Calculations on indium nitride (InN) (F-43m) with PET-MAD-S 1.6 (machine-learned potential) (remark: without LO-TO splitting) yield a highest Γ-point phonon frequency of 458 cm^-1. Measurements on InN (F-43m) find a highest zone-centre phonon of 457 cm⁻¹ (film, Raman scattering). Calculations on ordered W0.25Mo0.75 (Cmmm) (uniaxial strain ε = -1.5% along [010]) with DFT-PBEsol (remark: without LO-TO splitting) yield a highest Γ-point phonon frequency of 265 cm^-1. Calculations on ordered MoSe1.5Te0.5 (P3m1) (uniaxial strain ε = -1.5% along [11-20]) with optB88-vdW (remark: without LO-TO splitting) yield a highest Γ-point phonon frequency of 328 cm^-1. Calculations on B2 CoTi (Pm-3m) with EAM (force field) (remark: without LO-TO splitting) yield a highest Γ-point phonon frequency of 269 cm^-1. Calculations on Ge3SSe2 (P-3m1) with DFT-PBEsol (remark: without LO-TO splitting) yield a highest Γ-point phonon frequency of 227 cm^-1. With PET-OMat-S+D3(BJ) (machine-learned potential), we obtain for Al6Se5S (Cm) (remark: without LO-TO splitting) a highest Γ-point phonon frequency of 461 cm^-1. Calculations on HfZrCN (P4/mmm) (at 4.5 GPa) with PET-MAD-S 1.6 (machine-learned potential) (remark: without LO-TO splitting) yield a highest Γ-point phonon frequency of 514 cm^-1. Calculations on TaNb2N3 (R32) with DFT-PBEsol (remark: without LO-TO splitting) yield a highest Γ-point phonon frequency of 575 cm^-1. Calculations on IrSbSe (Pca21) with DFT-PBEsol (remark: without LO-TO splitting) yield a highest Γ-point phonon frequency of 238 cm^-1. Calculations on BiAlS3 (R3c) (1.5 GPa) with DFT-PBEsol (remark: without LO-TO splitting) yield a highest Γ-point phonon frequency of 357 cm^-1. Calculations on ordered Na2Al0.75In0.25Pb (P-6m2) with PET-MAD-S 1.6 (machine-learned potential) (remark: without LO-TO splitting) yield a highest Γ-point phonon frequency of 188 cm^-1. With EAM (force field), we obtain for Fe2CoPt2Cu3 (Pmm2) (remark: without LO-TO splitting) a highest Γ-point phonon frequency of 274 cm^-1. Calculations on Al2AsSb (R3m) (+2.25% shear strain between [1-100] and [0001]) with DFT-PBE (remark: without LO-TO splitting) yield a highest Γ-point phonon frequency of 346 cm^-1. With DFT (LDA), we obtain for titanium monosilicide (TiSi) (Cmmm) (uniaxial strain ε = -1% along [100]) (remark: without LO-TO splitting) a highest Γ-point phonon frequency of 371 cm^-1. Calculations on lutetium fluoride (LuF3) (P-3m1) with DFT-PBE (remark: without LO-TO splitting) yield a highest Γ-point phonon frequency of 442 cm^-1. Measurements on LuF3 (Pnma) find a highest zone-centre phonon of 528 cm⁻¹ (295 K, polarized Raman). Calculations on GeTi3O8 (P-4m2) with DFT-PBE (remark: without LO-TO splitting) yield a highest Γ-point phonon frequency of 695 cm^-1. Calculations on ordered Mg0.5Zn0.5O (P3m1) ((0001) in-plane biaxial strain of +3%) with DFT-PBE (remark: without LO-TO splitting) yield a highest Γ-point phonon frequency of 492 cm^-1. With DFT-PBEsol, we obtain for C3Si (P-4m2) (-2% biaxial strain in the (001) plane) (remark: without LO-TO splitting) a highest Γ-point phonon frequency of 1080 cm^-1. Calculations on K2PtSeS (Pmmm) (-1.6% biaxial strain in the (001) plane) with PET-OMat-S (machine-learned potential) (remark: without LO-TO splitting) yield a highest Γ-point phonon frequency of 329 cm^-1. With DFT-PBE, we obtain for In2AlGaO6 (R3) (-3% biaxial strain in the (0001) plane) (remark: without LO-TO splitting) a highest Γ-point phonon frequency of 671 cm^-1. With PET-OMAD-S (machine-learned potential), we obtain for Ta5As6 (P63/mcm) (remark: without LO-TO splitting) a highest Γ-point phonon frequency of 268 cm^-1. With SevenNet-l3i5+D3(BJ) (machine-learned potential), we obtain for SrSnO2 (P4mm) (remark: doubtful: it relaxed to a cell whose proportions differ from the given one's by over 8%; without LO-TO splitting) a highest Γ-point phonon frequency of 326 cm^-1. Calculations on rutile TiO2 (P42/mnm) with MACE-MPA-0 (machine-learned potential) (remark: without LO-TO splitting) yield a highest Γ-point phonon frequency of 761 cm^-1. Experimentally, it has a highest zone-centre phonon of 826 cm⁻¹ (rutile, Raman). Calculations on B2 RuAl (Pm-3m) with PET-OMat-S (machine-learned potential) (remark: without LO-TO splitting) yield a highest Γ-point phonon frequency of 305 cm^-1. With MACE-MPA-0 (machine-learned potential), we obtain for Al3PAsSb (P3m1) (remark: without LO-TO splitting) a highest Γ-point phonon frequency of 420 cm^-1. Calculations on HfCrFe2 (P4/mmm) (uniaxial strain ε = -1.2% along [001]) with PET-MAD-S 1.6 (machine-learned potential) (remark: without LO-TO splitting) yield a highest Γ-point phonon frequency of 290 cm^-1. With DFT-PBE, we obtain for GeHfO3 (Pm-3m) (at the lattice parameters of GeTiO3) (remark: without LO-TO splitting) a highest Γ-point phonon frequency of 813 cm^-1. Calculations on an atomically thin sheet of HfSTe with DFT-PBE (remark: without LO-TO splitting) yield a highest Γ-point phonon frequency of 285 cm^-1. Calculations on ordered ZnSe0.5Te0.5 (P3m1) ((11-20) in-plane biaxial strain of +1.5%) with DFT-PBE (remark: without LO-TO splitting) yield a highest Γ-point phonon frequency of 188 cm^-1. With SevenNet-l3i5+D3(BJ) (machine-learned potential), we obtain for 3R-molybdenum disulfide (R3m) ([0001]–[11-20] shear strain: +2.25%) (remark: without LO-TO splitting) a highest Γ-point phonon frequency of 459 cm^-1. In the lab, unstrained MoS2 (P63/mmc) shows a highest zone-centre phonon of 470 cm⁻¹ (300 K, infrared reflectivity). With DFT (LDA), we obtain for Ba2OCl2 (Ibam) (remark: without LO-TO splitting) a highest Γ-point phonon frequency of 435 cm^-1. Calculations on ordered GeHf0.5Ti0.5O3 (Amm2) (at the lattice parameters of Sn2HfTiO6) with DFT-PBEsol (remark: without LO-TO splitting) yield a highest Γ-point phonon frequency of 712 cm^-1.